Calculated properties

Task: estimate the HSE result for orthorhombic Ag3BiSe4 in Fmm2.
Answer: near-Fermi-level density of states (DOS, window half-width ≈ 0.4 eV) 0.298 states/eV per atom

Q: What does GGA-PBEsol give for rhombohedral YCo3 in R-3m?
A: The near-Fermi-level density of states (DOS, window half-width ≈ 0.4 eV) is 1.351 states/eV per atom, the spin polarisation of the electronic states near the Fermi level is -54.48 % and the maximum atom-resolved spin moment is 1.394 μ_B.
When it is measured, the ordered moment is 0.55 μB (single crystal, for Co, polarised neutron diffraction).

Task: estimate the GGA-PBEsol result for Hf4Fe4Co2Rh2AlIn3 in Fmm2.
Answer: near-Fermi-level density of states (DOS, window half-width ≈ 0.4 eV) 0.520 states/eV per atom

Task: estimate the MS2 result for Ba3Ag3Cd2GaGe6 in F222.
Answer: near-Fermi-level density of states (DOS, window half-width ≈ 0.4 eV) 0.280 states/eV per atom

Q: What does GGA-PBEsol give for orthorhombic Y6AgIn5 in Cmmm (-0.8% uniaxial strain along [001])?
A: The near-Fermi-level density of states (DOS, window half-width ≈ 0.4 eV) is 0.660 states/eV per atom.

Q: What does GGA-PBEsol give for Ba4CuAgO8 in Cmmm?
A: The near-Fermi-level density of states (DOS, window half-width ≈ 0.4 eV) is 0.637 states/eV per atom.

Task: estimate the r²SCAN result for cubic MnRhCoAl in F-43m.
Answer: near-Fermi-level density of states (DOS, window half-width ≈ 0.4 eV) 0.650 states/eV per atom, spin polarisation of the electronic states near the Fermi level 14.39 % and maximum atom-resolved spin moment 3.393 μ_B

Q: What does AM05 give for tetragonal IrRh2Pt12 in I4/m?
A: The near-Fermi-level density of states (DOS, window half-width ≈ 0.4 eV) is 1.548 states/eV per atom.

Q: What does GGA-PBEsol give for monoclinic FePt3Pd8 in P2/m?
A: The near-Fermi-level density of states (DOS, window half-width ≈ 0.4 eV) is 1.302 states/eV per atom, the spin polarisation of the electronic states near the Fermi level is -10.82 % and the maximum atom-resolved spin moment is 3.252 μ_B.

Task: estimate the vdW-DF result for monoclinic HfZn3AlGa2 in C2/m (C2/m order with 67% unlike pairs).
Answer: near-Fermi-level density of states (DOS, window half-width ≈ 0.4 eV) 0.273 states/eV per atom

Q: What does SOGGA give for rhombohedral ScFe6Ge4 in R-3m (spins 120° order)?
A: The near-Fermi-level density of states (DOS, window half-width ≈ 0.4 eV) is 1.255 states/eV per atom, the maximum atom-resolved spin moment is 1.450 μ_B and the ΔE vs. the FM-start solution is 165.3 meV per Fe atom.

Task: estimate the GGA-PBEsol result for monoclinic Fe2CoMn3 in P2/m (at 8 GPa).
Answer: near-Fermi-level density of states (DOS, window half-width ≈ 0.4 eV) 1.248 states/eV per atom and maximum atom-resolved spin moment 1.042 μ_B

Q: What does rev-vdW-DF2 give for trigonal W3TaS2Se4Te2 in P3m1 (P3m1 order with 8% unlike pairs)?
A: The near-Fermi-level density of states (DOS, window half-width ≈ 0.4 eV) is 0.212 states/eV per atom and the energy measured from that of the P3m1 ordering with an unlike-pair fraction of 0% is -4.648 meV per atom.

Task: estimate the HSE result for trigonal MnTiSb2 in P-3m1 (spins up-up-down).
Answer: near-Fermi-level density of states (DOS, window half-width ≈ 0.4 eV) 0.356 states/eV per atom, spin polarisation of the electronic states near the Fermi level -4.98 % and maximum atom-resolved spin moment 3.919 μ_B

Q: What does HSE03 give for WCu3 in Immm?
A: The near-Fermi-level density of states (DOS, window half-width ≈ 0.4 eV) is 0.469 states/eV per atom.

Task: estimate the PBEsol+SOC result for hexagonal PtAu15 in P-6m2.
Answer: near-Fermi-level density of states (DOS, window half-width ≈ 0.4 eV) 0.360 states/eV per atom